First-principles data

| formula | symmetry | functional | remark | volume per atom [A^3/atom] | experimental value |
|---|---|---|---|---|---|
| Sr4As2ClBr | P2/m | PET-OMAD-S (machine-learned potential) | - | 31.1 | - |
| BaCaPt | P4/nmm | PBEsol | - | 29.9 | - |
| NbRhSb | F-43m | r2SCAN | - | 19.8 | - |
| SrBa2NSb | P4/mmm | PBEsol | - | 30.5 | - |
| Cu2CrSiSe4 | Fmm2 | PBEsol | - | 20.9 | - |
| Nb12BiSb3 | Fm-3 | r2SCAN | - | 18.6 | - |
| Cu2ZnSnSeSTe2 | Cm | PBEsol | - | 24.4 | - |
| Ti2NbGe2 | P4/mbm | r2SCAN | - | 16.2 | - |
| HfZr7Fe2Ni2As4 | Cm | r2SCAN+rVV10 | - | 17.5 | - |
| Ga4AlIn3As4Sb4 | Cm | PBEsol | - | 28.2 | - |
| Cs4K3RbCd8Sb4As4 | P1 | PBEsol | - | 31.7 | - |
| Ga4PBi3 | P-43m | r2SCAN | - | 28.6 | - |
| Sr2AgB2S6 | C2/m | PBEsol | - | 20.8 | - |
| Cs2I3BrF2 | I4mm | PBEsol | - | 36.5 | - |
| ZrNiAl | P-62m | PBEsol | - | 15.6 | - |
| MgCd2ZnS4 | R3m | r2SCAN | - | 23.2 | - |
| HfVS2Se2 | Cm | r2SCAN+D3(BJ)-ATM | - | 21.7 | - |
| Hf3Zn2In | P4/mmm | MACE-MPA-0 (machine-learned potential) | - | 19.2 | - |
| BaGa5 | P6/mmm | PBEsol | - | 21.7 | - |
| Cd4STe3 | Cm | PET-OMAD-S (machine-learned potential) | - | 31.7 | - |
| Pt2SeSO8 | Amm2 | r2SCAN+D3(BJ) | - | 11.7 | - |
| SrPdZnGe2 | I-4m2 | PBEsol | - | 19.3 | - |
| hexagonal Fe3Ge | - | r2SCAN | - | 12.2 | volume = 12.21 Å³/atom (diffraction) |
| MgHgS2 | R-3m | HSE06 | - | 24.4 | - |
| CaAlF6 | Fm-3m | PBEsol | - | 16.4 | - |
| NiPd3Cu2Sn2 | Pmmm | MACE-MPA-0 (machine-learned potential) | - | 15.3 | - |
| Y2PTe | R-3m | PBEsol | - | 24.9 | - |
| Cu2HfSe3 | P21/m | rev-vdW-DF2 | - | 21.4 | - |
| MgAg2Al2 | P-1 | EAM (force field) | doubtful: it relaxed to a cell whose proportions differ from the given one's by over 8% | 18.3 | - |
| Cd6Te5Se | I222 | MACE-MPA-0 (machine-learned potential) | - | 31.3 | - |
| CsLuTe2 | R-3m | PBEsol | - | 36.6 | - |
| PtPS | P213 | PET-OMat-S (machine-learned potential) | - | 16.8 | - |